| Crystal | Space group | Method | Result | measured |
|---|---|---|---|---|
| Mg5(CO3)4(OH)2·4H2O | P21/c | r2SCAN+rVV10 | hole eff. mass (b direction) 11 m0; effective mass of holes at 5° to the c-axis 37 m0 | - |
| BaAlTaO₅ | C2/c | r²SCAN | valence-band hole effective mass at an angle of 7° to the reciprocal axis a* 1.1 m0; hole eff. mass (b direction) 4.4 m0; effective mass of holes at 7° to the c-axis 4.7 m0 | - |
| Na3Li3CdCl8 | R-3m | r²SCAN | valence-band hole effective mass within the ab plane 2.6 m0; c-axis hole mass mh,c 5.0 m0 | - |
| ferroelectric lithium metaniobate | - | r²SCAN | valence-band hole effective mass within the ab plane 3.2 m0; c-axis hole mass mh,c 5.3 m0 | - |
| KAsClF₃ | P1̄ | r²SCAN | effective mass of holes at 10° to the b-axis 3.1 m0; hole effective mass at 27 degrees from the crystallographic a direction 9.3 m0; hole effective mass at 11 degrees from the direction perpendicular to the ab plane 23 m0 | - |
| RbBa₂VF₈ | P2/m | r2SCAN+U | hole effective mass at 3 degrees from the direction perpendicular to the ab plane 46 m0 | - |
| Cu₂MoSe₄ | I4̄2m | r2SCAN+rVV10 | valence-band hole effective mass within the ab plane 0.85 m0; c-axis hole mass mh,c 1.3 m0 | - |
| KErTe₂ | R3̄m | r2SCAN+rVV10 | valence-band hole effective mass within the ab plane 0.36 m0; c-axis hole mass mh,c 2.3 m0 | - |
| C₈H₁₄CdCl₂N₆O₂ | P1̄ | r2SCAN+rVV10 | hole effective mass at 7 degrees from the crystallographic a direction 6.9 m0; hole effective mass mh* at 9° from the b* axis 34 m0 | - |
| C₁₃H₁₇BrClNO₂ | P2₁ | r2SCAN+rVV10 | effective mass of holes in the a direction 26 m0 | - |
| Pb2InNpBr8 | P2/m | r2SCAN+rVV10 | hole eff. mass (b direction) 0.93 m0; hole effective mass at 19 degrees from the crystallographic a direction 27 m0 | - |
| C₁₄H₂₂N₂Sn | Cmcm | r2SCAN+rVV10 | hole eff. mass (b direction) 0.73 m0; effective mass of holes in the a direction 1.1 m0; c-axis hole mass mh,c 22 m0 | - |
| Cs₂Sr₃Br₈ | C2/m | r2SCAN+rVV10 | hole eff. mass (b direction) 4.0 m0; effective mass of holes at 4° to the c-axis 12 m0 | - |
| monoclinic zinc diarsenide | - | r²SCAN | c-axis hole mass mh,c 0.13 m0; hole effective mass along a* 0.71 m0; hole eff. mass (b direction) 6.7 m0 | hole mass = 2.45 m_e (monoclinic), hole mass = 0.89 m_e (analysis of exciton-polariton optical spectra) |
| Ga(OH)3 | R-3 | r²SCAN | valence-band hole effective mass within the ab plane 9.1 m0; c-axis hole mass mh,c 7.1 m0 | - |
| ordered Ca₃SbAs₀.₅P₀.₅ | P2₁/c | r2SCAN+rVV10 | hole effective mass at 3 degrees from the direction perpendicular to the ab plane 0.44 m0; hole eff. mass (b direction) 0.94 m0; hole effective mass at 3 degrees from the crystallographic a direction 1.9 m0 | - |
| PS3F | Pc | r2SCAN+rVV10 | hole eff. mass (b direction) 1.3 m0; hole effective mass at 10 degrees from the crystallographic a direction 1.3 m0; hole effective mass at 10 degrees from the direction perpendicular to the ab plane 2.3 m0 | - |
| Tl₃PmAc₂S₆ | C2/m | r2SCAN+rVV10 | effective hole mass along the ab-plane normal 0.27 m0; effective mass of holes in the a direction 0.54 m0; hole eff. mass (b direction) 0.55 m0 | - |
| CsZnCrSe3 | P21/m | r2SCAN+rVV10 | valence-band hole effective mass at an angle of 3° to the reciprocal axis a* 0.90 m0; hole eff. mass (b direction) 1.9 m0; effective mass of holes at 3° to the c-axis 3.3 m0 | - |
| Tl2BeSiTe4 | I-42m | r2SCAN+rVV10 | valence-band hole effective mass within the ab plane 0.41 m0; c-axis hole mass mh,c 2.2 m0 | - |
| trizinc diarsenate | P2₁/c | r²SCAN | valence-band hole effective mass at an angle of 18° to the reciprocal axis a* 6.3 m0; hole eff. mass (b direction) 7.1 m0; effective mass of holes at 18° to the c-axis 20 m0 | - |
| Ba₂WO₃F₄ | Cc | r²SCAN | c-axis hole mass mh,c 6.4 m0; hole effective mass along a* 32 m0 | - |
| AuPuBr₆ | C2/m | r2SCAN+rVV10 | [101] hole mass 0.68 m0; hole eff. mass (b direction) 2.2 m0 | - |
| CsI₂ | C2/m | r2SCAN+rVV10 | [101̄] hole mass 0.13 m0 | - |